Calculated properties

SnZrCa₂O₆ (I4/m) / rigid-ion Morse (force field) (remark: without LO-TO splitting) / top optical phonon: 929 cm⁻¹
Al₂LuYO₆ (I4̄2m), P = 15 GPa / DFT-PBE (remark: without LO-TO splitting) / top optical phonon: 849 cm⁻¹
LiBS2 (I-42d) / PET-OMat-S+D3(BJ) (machine-learned potential) (remark: without LO-TO splitting) / top optical phonon: 697 cm⁻¹
HfO₂ (P4₂/nmc), under uniaxial strain of +2% in the [001] direction / DFT-PBE (remark: without LO-TO splitting) / top optical phonon: 660 cm⁻¹ [experiment: unstrained HfO2 (monoclinic, P21/c): highest zone-centre phonon = 774 cm⁻¹ (highest Raman-active mode, Raman spectroscopy)]
Al₂GaInN₄ (P3m1) / MACE-MPA-0 (machine-learned potential) (remark: without LO-TO splitting) / top optical phonon: 782 cm⁻¹
MoZrN₂ (P3̄m1) / MACE-MPA-0 (machine-learned potential) (remark: without LO-TO splitting) / top optical phonon: 478 cm⁻¹
ordered Ge₁.₅Si₁.₅N₄ (P6̄), (0001) plane strained biaxially by +1.5%, remaining dimensions unchanged / DFT-PBE (remark: without LO-TO splitting) / top optical phonon: 923 cm⁻¹
CaCN₂ (R3̄m) / DFT-PBE (remark: without LO-TO splitting) / top optical phonon: 2050 cm⁻¹ [experiment: highest zone-centre phonon = 2031 cm⁻¹ (powder, IR absorption)]
ScInN2 (R-3m) / PET-OMAD-S+D3(BJ) (machine-learned potential) (remark: without LO-TO splitting) / top optical phonon: 591 cm⁻¹
Ag₃LiCl₄ (C2/m) / DFT-PBE (remark: without LO-TO splitting) / top optical phonon: 239 cm⁻¹
Ag₅Ba (P6/mmm) / DFT-PBE (remark: without LO-TO splitting) / top optical phonon: 161 cm⁻¹
MoPt2-type Ni₂V / MEAM (force field) (remark: doubtful: it relaxed to a cell whose proportions differ from the given one's by over 8%; without LO-TO splitting) / top optical phonon: 402 cm⁻¹